With HSE06, we obtain for Ba4SiBr4 [P-1] a lattice parameter a of 4.833 angstrom, a lattice parameter b of 8.490 angstrom, a c lattice constant of 10.62 angstrom, a D$_{calc}$ of 3.742 g cm⁻³, a nearest-neighbor distance averaged over all atoms of 3.266 angstrom and an average distance between Si and its 6 nearest neighbours of 3.237 angstrom.
With PBEsol, we obtain for Sb substituting for Te (next to 3 Cd and 1 Zn) in Cd5ZnTe6 [I222] (1 in 12) a lattice parameter a of 4.557 angstrom, a lattice parameter b of 7.717 angstrom, a c lattice constant of 20.03 angstrom, an average distance from the dopant site to its 4 nearest neighbors of 2.724 angstrom and a change in cell volume per atom of -0.314 %.
Calculations on RbSeO4F [P-1] with PBEsol yield a lattice parameter a of 5.620 angstrom, a lattice parameter b of 6.032 angstrom, a c lattice constant of 7.803 angstrom, a D$_{calc}$ of 3.375 g cm⁻³, a nearest-neighbor distance averaged over all atoms of 1.763 angstrom and an average distance between Rb and its 9 nearest neighbours of 3.035 angstrom.
Calculations on N substituting for O (site 1 of 4) in MgZn3O4 [Pmc21] (12.5% N) with r²SCAN yield a lattice parameter a of 3.226 angstrom, a lattice parameter b of 11.38 angstrom, a c lattice constant of 5.211 angstrom, an average distance from the dopant site to its 4 nearest neighbors of 2.002 angstrom and a change in cell volume per atom of 0.892 %.
Calculations on a vanadium-on-zirconium substitution in ZrGe$_{2}$O$_{6}$ [C2/c] (1 out of 4) with r²SCAN yield a lattice parameter a of 10.15 angstrom, a lattice parameter b of 9.212 angstrom, a c lattice constant of 5.621 angstrom, an average distance from the dopant site to its 6 nearest neighbors of 1.972 angstrom and a change in cell volume per atom of -3.203 %.
Calculations on $\mathrm{Cd_{Li}}$ (6-fold site) in lithium chromium chloride (Li$_{2}$CrCl$_{4}$) [C2/c] (1 out of 8) with r²SCAN (remark: not the ground state) yield a lattice parameter a of 10.26 angstrom, a lattice parameter b of 10.28 angstrom, a c lattice constant of 7.521 angstrom, an average distance from the dopant site to its 6 nearest neighbors of 2.633 angstrom and a change in cell volume per atom of 2.896 %.
Calculations on Br substituting for S (site 1 of 2) in Cd4S3Se [P-4m2] (1 in 12) with r²SCAN yield a lattice parameter a of 4.244 angstrom, a c lattice constant of 11.95 angstrom, an average distance from the dopant site to its 4 nearest neighbors of 2.870 angstrom and a change in cell volume per atom of 2.607 %.
Calculations on FeB-type LaSi with r²SCAN yield a lattice parameter a of 8.491 angstrom, a lattice parameter b of 4.010 angstrom, a c lattice constant of 6.069 angstrom, a D$_{calc}$ of 5.368 g cm⁻³, a nearest-neighbor distance averaged over all atoms of 2.835 angstrom and a minimum interatomic distance of 2.513 angstrom. In experiments on it, a = 8.38, b = 3.99, c = 6.02 Å (diffraction, on the paper's own axes) and the density is 5.43 g/cm³ (X-ray).
Calculations on $\mathrm{Se_{P}}$ (site 2 of 2) in strontium gold phosphide (Sr$_{8}$AuP$_{5}$) [I-4] (1 out of 10) with r²SCAN yield a lattice parameter a of 9.328 angstrom, a c lattice constant of 9.332 angstrom, an average distance from the dopant site to its 8 nearest neighbors of 3.285 angstrom and a change in cell volume per atom of 0.470 %.
With r²SCAN, we obtain for MgHgSeTe [Pmm2] a lattice parameter a of 4.482 angstrom, a lattice parameter b of 4.485 angstrom and a c lattice constant of 6.189 angstrom.
Calculations on Cl substituting for Te (3-fold site) in In3Te4 [R-3m] (1 in 16) with r2SCAN+D3(BJ) yield a lattice parameter a of 4.276 angstrom, a c lattice constant of 40.70 angstrom, an average distance from the dopant site to its 3 nearest neighbors of 2.817 angstrom and a change in cell volume per atom of -0.761 %.
Calculations on AcHBrI [R3m] with rev-vdW-DF2 yield a lattice parameter a of 4.319 angstrom and a c lattice constant of 22.24 angstrom.
Calculations on a thin film exposing the (010) face of intermetallic TiIr (~8 Å slab cut parallel to the {110} planes of the tetragonal parent structure) with PBEsol yield a lattice parameter a of 3.432 angstrom, a lattice parameter b of 4.169 angstrom, a nearest-neighbor distance averaged over all atoms of 2.620 angstrom and a distance between the outermost atomic planes of 6.503 angstrom.
Calculations on $\mathrm{Cd_{In}}$ in indium vanadium selenide (InVSe$_{2}$) [P-6m2] (1 out of 9) with r²SCAN yield a lattice parameter a of 3.331 angstrom, a c lattice constant of 8.979 angstrom, an average distance from the dopant site to its 8 nearest neighbors of 3.205 angstrom and a change in cell volume per atom of -0.839 %.
Calculations on TiNb4TaC6 [P1] with r²SCAN yield a lattice parameter a of 3.151 angstrom, a lattice parameter b of 6.304 angstrom and a c lattice constant of 7.044 angstrom.
With r²SCAN, we obtain for CaNi$_{2}$SiAs [I4mm] a lattice parameter a of 3.994 angstrom, a c lattice constant of 9.765 angstrom, a D$_{calc}$ of 5.552 g cm⁻³, a nearest-neighbor distance averaged over all atoms of 2.455 angstrom and a minimum interatomic distance of 2.279 angstrom.
Calculations on Ac$_{2}$SeTeH$_{2}$ [P-3m1] with HSE06 yield a lattice parameter a of 4.339 angstrom, a c lattice constant of 8.627 angstrom, a D$_{calc}$ of 7.821 g cm⁻³, a nearest-neighbor distance averaged over all atoms of 2.771 angstrom and an average distance between Te and its 12 nearest neighbours of 3.383 angstrom.
With r²SCAN, we obtain for Ge substituting for Sb in AuSnSb [P213] (1 in 8) a lattice parameter a of 6.661 angstrom, an average distance from the dopant site to its 4 nearest neighbors of 2.672 angstrom and a change in cell volume per atom of -1.185 %.
Calculations on $\mathrm{Pt_{Ni}}$ in intermetallic Ti$_{2}$Ni [Fd-3m] (1 out of 8) with r²SCAN yield a lattice parameter a of 11.31 angstrom, an average distance from the dopant site to its 12 nearest neighbors of 2.758 angstrom and a change in cell volume per atom of 1.766 %.
With r2SCAN+D3(BJ), we obtain for $\mathrm{Al_{Si}}$ in 1T-SiTe$_{2}$ (with 11.1% aluminum) a lattice parameter a of 3.774 angstrom, a c lattice constant of 6.765 angstrom, an average distance from the dopant site to its 6 nearest neighbors of 2.759 angstrom and a change in cell volume per atom of 0.000 %.
With HSE06, we obtain for $\mathrm{P_{S}}$ in K$_{2}$MoO$_{3}$S [P-1] (1 out of 4) a lattice parameter a of 6.232 angstrom, a lattice parameter b of 7.285 angstrom, a c lattice constant of 7.801 angstrom, a mean distance between the dopant and the closest atom of 2.337 angstrom and a change in cell volume per atom of 0.830 %.
Calculations on Sb substituting for As in Sc4AsSe3 [I4/mmm] (1 in 4) with r²SCAN yield a lattice parameter a of 5.494 angstrom, a c lattice constant of 11.04 angstrom, an average distance from the dopant site to its 6 nearest neighbors of 2.845 angstrom and a change in cell volume per atom of 1.523 %.
Calculations on Bi substituting for Ta in Zr3TaS8 [R-3m] (1 in 4) with r2SCAN+D3(BJ) yield a lattice parameter a of 7.286 angstrom, a c lattice constant of 17.86 angstrom, an average distance from the dopant site to its 6 nearest neighbors of 2.753 angstrom and a change in cell volume per atom of 2.871 %.
With r²SCAN, we obtain for InB$_{5}$P$_{3}$As$_{3}$ [Cm] a lattice parameter a of 11.38 angstrom, a lattice parameter b of 3.363 angstrom and a c lattice constant of 10.06 angstrom.
With r²SCAN, we obtain for $\mathrm{Sb_{As}}$ in yttrium palladium arsenide (YPdAs) [P4/nmm] (1 out of 8) a lattice parameter a of 4.162 angstrom, a c lattice constant of 6.963 angstrom, an average distance from the dopant site to its 9 nearest neighbors of 2.931 angstrom and a change in cell volume per atom of 1.969 %.
With r²SCAN, we obtain for Cl substituting for O (site 2 of 3) in Ba3Ru2O7 [I4/mmm] (14.3% Cl) a lattice parameter a of 4.060 angstrom, a c lattice constant of 25.05 angstrom, a mean distance between the dopant and the closest atom of 3.211 angstrom and a change in cell volume per atom of 19.55 %.
With r²SCAN, we obtain for $\mathrm{Cd_{In}}$ (site 1 of 2) in intermetallic Pt$_{12}$PdIn$_{3}$ [P4/mmm] (1 out of 6) a lattice parameter a of 4.005 angstrom, a c lattice constant of 15.87 angstrom, an average distance from the dopant site to its 12 nearest neighbors of 2.837 angstrom and a change in cell volume per atom of -0.131 %.
With r²SCAN, we obtain for $\mathrm{Au_{Pd}}$ (next to 3 Ir and 9 Pd) in intermetallic Ir$_{2}$Pd$_{3}$ [R-3m] (1 out of 21) a lattice parameter a of 2.747 angstrom, a c lattice constant of 33.62 angstrom, an average distance from the dopant site to its 12 nearest neighbors of 2.776 angstrom and a change in cell volume per atom of 0.483 %.
Calculations on intermetallic Ta$_{6}$Al$_{7}$ [R-3m] with r²SCAN yield a lattice parameter a of 5.114 angstrom, a c lattice constant of 27.65 angstrom, a D$_{calc}$ of 10.14 g cm⁻³, a nearest-neighbor distance averaged over all atoms of 2.633 angstrom and an average distance between Ta and its 8 nearest neighbours of 2.887 angstrom.
Calculations on Cl substituting for F in AgTeF6 [P-31c] (1 in 24) with PBEsol yield a lattice parameter a of 5.750 angstrom, a c lattice constant of 10.54 angstrom and a change in cell volume per atom of 1.261 %.
Calculations on tantalum carbide (TaC) [I4/mmm] (with -1.6% equibiaxial strain applied parallel to (001)) with PBEsol yield a lattice parameter a of 3.092 angstrom and a c lattice constant of 4.463 angstrom.
With r²SCAN, we obtain for MgMnBi2S4Br2 [C2/m] (remark: not the ground state) a lattice parameter a of 12.73 angstrom, a lattice parameter b of 3.930 angstrom and a c lattice constant of 9.573 angstrom.